Simulation summary

orthorhombic WMo₂N₃ [Cmc2₁, #36], pressurized to 2.5 GPa; PET-MAD-S 1.6 (machine-learned potential); V/N 9.9 A^3/atom
NiAs-type CoS; DFT (LDA); V/N 11.6 A^3/atom; vs experimental value: volume 12.66 Å³/atom (diffraction)